r²SCAN+rVV10 run on monoclinic Eu2CBi in Cc, no. 9 finished: shear modulus = 23 GPa, Young's modulus = 57 GPa
r²SCAN run on hexagonal Sc5Pt9Si7 in P-6, no. 174, (21-31) facet finished: adsorption energy of H by r2SCAN = -0.73 eV, adsorption energy of CO by r2SCAN = -1.66 eV, adsorption energy of H less that of CO by r2SCAN = 0.93 eV
revTPSS run on orthorhombic Na2CrO4 in Cmcm finished: energy of formation = -1.89 eV per atom [experimental value: formation enthalpy -1342 kJ/mol, or -1.987 eV/atom (298 K, Barin's thermochemical tables)]
r²SCAN run on monoclinic LuZnGaO4 in P2/m, no. 10 finished: bulk modulus = 175 GPa
r²SCAN run on monoclinic K3AgSn2O6 in P21, no. 4 finished: net moment = 0.00 μB per atom
HSE run on orthorhombic Rb15Ag8Tb8CuCl48 in Fmm2, no. 42 (remark: 4f levels left out) finished: theoretical band gap = 4.04 eV
r²SCAN run on orthorhombic CaSc7V7O28(SO4) in Fmm2, no. 42, (110) facet finished: surface energy = 0.79 J/m²
r²SCAN run on Ti2Mo3N6 in P63/mcm (remark: the magnetic order is undecided) finished: net moment = 0.06 μB per atom
r²SCAN run on orthorhombic Y5SiSe4 in Immm, no. 71, (010) facet (remark: on (010), N next to Y, H to Si and Y) finished: barrier to splitting gaseous NH3 in r2SCAN = 0.09 eV, barrier to splitting adsorbed NH3 in r2SCAN = 1.07 eV, transition-state energy for splitting NH3 in r2SCAN = 0.09 eV, energy of NH3's fragments side by side in r2SCAN = -0.46 eV
HSE run on tetragonal zirconium orthogermanate in I41/amd, no. 141 finished: theoretical band gap = 6.31 eV
r²SCAN run on Li3InGeSe5 in Pna21 finished: theoretical band gap = 2.26 eV
r²SCAN+rVV10 run on orthorhombic Rb2AgVTe4 in Fddd, no. 70, neutral Ag monovacancy finished: change of the net moment by a vacancy = 0.00 μB
HSE run on Na2MoO4 in Fd-3m finished: theoretical least direct gap = 6.01 eV, theoretical band gap with spin-orbit coupling = 5.98 eV [experimental value: optical gap 4.57 eV (absorption edge from [F(R)hv]^2 plot, UV-Vis diffuse reflectance)]
r²SCAN run on monoclinic ZrTaSi2PS in P21/m, no. 11 finished: energy of formation = -0.76 eV per atom
r²SCAN+U run on triclinic MnSb2SiO6 in P-1, no. 2, neutral O monovacancy finished: change of the net moment by a vacancy = 0.00 μB
HSE run on rhombohedral La7SbO12 in R-3, no. 148 finished: theoretical least direct gap = 3.73 eV